Computed values

PBE gives orthorhombic Bi2TiO5 (Cmc21, no. 36) a formation energy of -1.92 eV/atom.

optB86b-vdW gives monoclinic HfTa3Te6 (Cm, no. 8) a formation energy of -0.41 eV/atom.

PBEsol+U+V gives orthorhombic LuVO3 (Pnma, no. 62) (element: V) a mean U by linear response of 5.93 eV, a mean V to the ligands by linear response of 0.88 eV and a d share of the valence-band top by PBEsol+U+V of 49 %.

PBE gives orthorhombic ScTiSi (Pnma, no. 62) a formation energy of -0.64 eV/atom.

r²SCAN predicts that YAlO3 (P63cm) has a density of 4.67 g/cm³, an energy above competing phases of 97 meV/atom and a cohesive energy of 6.79 eV/atom. In experiments on YAlO3 (perovskite, Pnma), the density is 5.35 g/cm³ (from unit-cell volume).

r²SCAN gives monoclinic Os3Be8B6 (Cm, no. 8) a volume of 8.1 Å³/atom.

r²SCAN predicts that hexagonal ThAl3 (P63/mmc, no. 194) has a formation energy of -0.43 eV/atom. In experiments on it, the formation enthalpy is -26.7 kcal/mol (298 K).

r²SCAN predicts that jadeite-type NaAlGe2O6 has a calculated band gap of 4.24 eV.

r²SCAN+U+rVV10 gives monoclinic dimanganese trioxide (Mn2O3) (C2/c, no. 15) a largest atomic moment of 3.28 μB, a magnetisation of 0.00 T and a lead of parallel spins over the best other order of -17 meV per magnetic atom. Experiment gives Mn2O3 (Pbca) an ordered moment of 3.5 μB (for Mn, 2 K, neutron powder diffraction).

r²SCAN+U predicts that AgMnF3 (R-3c) has a volume of 13.6 Å³/atom.

r²SCAN predicts that tetragonal NaCa2GdTe4 (I4/mmm, no. 139) has a volume of 32.1 Å³/atom.

PBE predicts that orthorhombic La3Al2Si2O5 (Cmmm, no. 65) has a volume of 14.3 Å³/atom.

r²SCAN+rVV10 gives hexagonal TlTaSe2 (P-6m2, no. 187) a formation energy of -0.76 eV/atom.

HSE06 gives tetragonal In2AlP3 (I-4m2, no. 119) a formation energy of -0.46 eV/atom.

r²SCAN gives tetragonal BaAg(CN)3 (P4/nmm, no. 129) a volume of 19.0 Å³/atom.

r²SCAN+rVV10 gives trigonal Mn2PtTe3I2 (P-3m1, no. 164) a formation energy of -0.59 eV/atom.

PBEsol against the same mixture gives tetragonal Pd2AgGa (P4/mmm, no. 123) (compare: mixture) an energy in PBEsol above the mixture of its competing phases of 37 meV per atom.

r²SCAN+rVV10 gives cubic Co2NbGa (Fm-3m, no. 225) a density of 9.04 g/cm³, an energy above competing phases of -119 meV/atom, a cohesive energy of 5.30 eV/atom and a states at Fermi level of 0.20 per eV per atom.

r²SCAN+rVV10 predicts that Na3MnAgBi2 (C2) has a net magnetic moment of 0.00 μB/atom.

HSE06 gives orthorhombic Cs4SnF6 (Imm2, no. 44) a calculated least direct gap of 4.99 eV.

vdW-DF-cx gives Mg(OH)2 (Cm) a volume of 7.8 Å³/atom. As measured, Mg(OH)2 (P-3m1) has a volume of 8.15 Å³/atom (diffraction).

a constant relaxation time in r²SCAN with spin-orbit coupling predicts that KAgAu2Se2 (C2/m) (temperature: 300, doping: 20) has a Seebeck coefficient with 10²⁰ electrons per cm³ at 300 K from the bands alone of -69 μV/K and a Seebeck coefficient with 10²⁰ holes per cm³ at 300 K from the bands alone of 95 μV/K.

r²SCAN+U gives orthorhombic iron trifluoride (FeF3) (Cmmm, no. 65) a largest atomic moment of 4.07 μB, a magnetisation of 0.00 T and a lead of parallel spins over the best other order of -118.7 meV per magnetic atom. When FeF3 (R-3c) is measured, the saturation magnetisation is 0.004 T (300 K, weak ferromagnetic moment). When FeF3 (pyrochlore, Fd-3m) is measured, the ordered moment is 3.32 μB (for Fe, neutron diffraction).

r²SCAN+rVV10 predicts that monoclinic Cs3BP2 (C2/c, no. 15) has a density of 3.62 g/cm³, an energy above competing phases of -128 meV/atom and a cohesive energy of 3.21 eV/atom. Measurements on Cs3BP2 (phase not stated) find a density of 3.548 g/cm³ (single crystal, calculated from X-ray cell).